Computed values

* Sb2Se3 (Pnma, No. 62): HSE06@PBE (remark: doubtful: the k-points may have missed a band edge, or a crossing of bands) computed energy gap 1.24 eV [observed: band gap 1.2 eV (orthorhombic, 0 K, approximate)]
* K4CdAs2 (R-3m, No. 166): r2SCAN volume 38.4 Å^3/atom [observed: volume 38.42 Å³/atom (diffraction)]